Computed values

DFT (PBE) run on tantalum vanadium germanide (Ta3V7Ge6) (P-62m, hexagonal), +4.5% biaxial strain in the (10-10) plane finished: mean atomic volume = 15.9 Å³ per atom
DFT (PBE) run on titanium platinum nickel silicide (TiPt2NiSi4) (Pm, monoclinic) finished: mean atomic volume = 14.8 Å³ per atom
SevenNet-0 (machine-learned potential) run on Ni4MnAl3 intermetallic (Im-3m, cubic) finished: compression modulus = 144 GPa
rev-vdW-DF2 run on gallium phosphide (GaP) (P63/mmc, hexagonal), at 1.5 GPa finished: compression modulus = 48 GPa [experiment: GaP (zincblende, F-43m) at ambient pressure: bulk modulus = 88.7 GPa]
DFT (PBE) run on palladium nickel telluride (Pd5NiTe6) (P-3m1, trigonal) finished: ΔEf = -0.32 eV per atom
HSE06+D4 run on 27R-SiC finished: calculated Eg = 2.92 eV [experiment: SiC (6H, P63mc): band gap = 3.02 eV]
r2SCAN+D3(BJ) run on gold aluminum oxide (AuAlO2) (P4/mmm, tetragonal) (remark: doubtful: the average over energy may be far from the value at the Fermi level itself, and can even change the other way) finished: average DOS within approximately ±0.2 eV of the Fermi level = 0.397 states/eV per atom
DFT (PBEsol) run on CdZn2S2Se (I-4m2), +1% uniaxial strain along [100] finished: lowest Γ-point phonon frequency excluding acoustic modes (imaginary reported as negative) = 60.06 1/cm
DFT (PBE) run on barium titanium tin oxide (Ba2TiSnO6) (P4/mmm, tetragonal), -2.4% biaxial strain in the (100) plane, other dimensions held finished: mean nearest-neighbour distance = 2.152 angstrom, shortest center-to-vertex distance in the Ba coordination polyhedron = 2.796 angstrom, longest Ba bond length in the first coordination shell = 2.911 angstrom
HSE06@PBE run on Sn2CO2 (I-4m2, tetragonal), at 1.5 GPa finished: calculated smallest valence-to-conduction band gap at the same k-point = 1.401 eV
r2SCAN+SOC run on In2Sc4N3Sb3 (P3m1, trigonal) (remark: doubtful: it includes the strain energy of another functional's geometry) finished: ΔEf = -0.70 eV per atom
GLLB-SC run on SbNbC2, two-dimensional (2D) nanosheet finished: calculated Eg = 1.42 eV
DFT (PBEsol) run on CdZnAsF (P-6m2, hexagonal), at 6 GPa finished: theoretical density = 5.844 g/cm3, mean nearest-neighbour distance = 2.357 angstrom, Cd-site bond length averaged over the 5 nearest neighbours = 2.449 angstrom
GFN1-xTB (tight binding) run on TaSi5C6 (P3m1, trigonal) finished: average DOS within approximately ±0.4 eV of the Fermi level = 0.242 states/eV per atom
DFT (PBE) run on YFe3 intermetallic (R-3m, rhombohedral), -1.6% biaxial strain in the (0001) plane finished: εzz (z normal to the (0001) plane) = 1.060 %
DFT (PBE) run on CrPAs (C2/m, monoclinic) finished: mean atomic volume = 14.0 Å³ per atom
MACE-MPA-0+D3(BJ) (machine-learned potential) run on gallium cadmium indium oxide (GaCdInO4) (R3m, rhombohedral) finished: ΔEf = -1.71 eV per atom
DFT (PBEsol) run on Zr4Fe6AlSb (P-3m1), no spin finished: average DOS within approximately ±0.4 eV of the Fermi level = 1.452 states/eV per atom, relative energy vs. the run started from ferromagnetic order = 200.3 meV per Fe atom
Stillinger-Weber (force field) run on Mo3SSe3Te2, two-dimensional (2D) nanosheet, +0.5% biaxial strain in its plane finished: strain energy = 0.610 meV atom⁻¹, average in-plane stress (tensile positive) = 0.588 N/m
DFT (PBEsol) run on W (Im-3m) finished: mean atomic volume = 15.7 Å³ per atom [experiment: volume = 15.85 Å³/atom (diffraction)]
PET-OMat-S (machine-learned potential) run on zirconium lithium aluminum carbide (Zr4LiAlC2) (P-6m2, hexagonal) finished: ΔEf = -0.53 eV per atom
DFT (r2SCAN) run on hexagonal-diamond Ge (P63/mmc) (remark: without LO-TO splitting) finished: maximum zone-center phonon frequency (no LO-TO splitting) = 300 1/cm [experiment: highest zone-centre phonon = 299 cm⁻¹ (4-layer polytype, powder, Raman)]
SevenNet-0 (machine-learned potential) run on antiperovskite Cr3GaN (Pm-3m) finished: lowest Γ-point phonon frequency excluding acoustic modes (imaginary reported as negative) = 61.09 1/cm
PW91 run on chromium nitride (CrN) (I4/mmm, tetragonal), -2.4% uniaxial strain along [110] finished: net magnetic moment μ = 0.00 μ_B/atom